Computed values

Compound	Space group	System	measured	Functional	Remark	Computed direct band gap [eV]
AlAs	-	(110) thin film, thickness of about 14 Å, with substitution of the outermost As by P	-	PBE	-	1.317
GeSb2SeTe3	R3m	-	-	rev-vdW-DF2	-	0.424
BaSrF4	Pmn21	-	-	HSE06@PBE	-	8.898
ordered Ge0.5Si0.5O2(100) surface	Pmn21	t_film = 5.6 Å	-	HSE06@PBE	-	4.801
ordered ZnS0.8Te0.2	I-4m2	-	-	r²SCAN+D3(BJ)	-	1.752
beta-V2O5	-	-	V2O5 (Pmmn): smallest direct gap = 2.3 eV (powder, diffuse reflectance)	HSEsol	-	3.031
GaS	R3m	-	GaS (P63/mmc): smallest direct gap = 2.92 eV (modulated reflectance at room temperature)	HSE06@PBE	-	2.478
HgZnSeTe	R3m	(11-20) surface, 6.5 Å film	-	HSEsol	-	1.740
InAl2AsSb2	Cm	(010) surface, 4.4 Å film	-	PBE+D4	-	1.462
SiO2	-	(100) film, about 10 Å thick	-	HSE06@PBE	-	6.575
AgTaS3(110) surface	Cmcm	t_film = 6.6 Å	-	PBE	-	0.539
wurtzite CdS	P63mc	(11-20) surface, 6.3 Å film	bulk CdS (P63mc): band gap = 2.5 eV (298 K)	HSE06@PBE	-	2.870
3R-WS2	R3m	sheet, 3 layers	bulk WS2 (3R, R3m): smallest direct gap = 2.06 eV (77 K, A exciton transition energy, exciton binding not added)	optB88-vdW	-	1.772
cubic SrF2	Fm-3m	(110) surface, 8.2 Å film	-	HSE06@PBE	-	7.498
zinc-blende SiC(110) surface	-	film thickness: 7.7 Å, termination: H	bulk SiC (3C, F-43m): smallest direct gap = 6.0 eV (298 K)	PBEsol	-	2.066
HgGeNAs	P3m1	(11-20) surface, 5.8 Å film	-	PBEsol+D3(BJ)	doubtful: the gap is so narrow that the bands may be crossed or inverted	0.600
chalcopyrite MgSiAs2(110) surface	-	t_film = 4.2 Å	bulk MgSiAs2 (I-42d): optical gap = 1.83 eV (at an unstated temperature)	HSEsol	-	1.845
cotunnite (PbCl2)	Pnma	(010) facet, t_film = 6.7 Å	bulk PbCl2 (orthorhombic, Pnma): band gap = 4.86 eV (5 K, from n=1 and n=2 excitons, assumed hydrogenic, exciton series)	PBEsol	-	2.695
Al2O3(11-20) surface	R-3	t_film = 7.2 Å	bulk Al2O3 (R-3c): band gap = 9.6 eV (XPS valence edge plus core-level electron energy loss onset)	HSE06@PBE	-	5.338
CsBaI3	Pnma	-	-	PBEsol+D3(BJ)	-	3.692
ordered Ga0.5Al0.5As(110) surface	Pmn21	t_film = 3.6 Å	-	HSE06@PBE	-	0.702
orthorhombic InS(001) surface	-	t_film = 5.9 Å	bulk InS (orthorhombic, Pnnm): smallest direct gap = 2.58 eV (single crystal, 10 K, optical absorption)	HSE06@PBE	-	1.749
Mg2ZnO3(100) surface	P21/m	t_film = 5.1 Å	-	HSE06@PBE	-	2.625
HfTiSe4	C2/m	sheet, 2 layers	-	r²SCAN+D3(BJ)	doubtful: the gap is so narrow that the bands may be crossed or inverted	0.139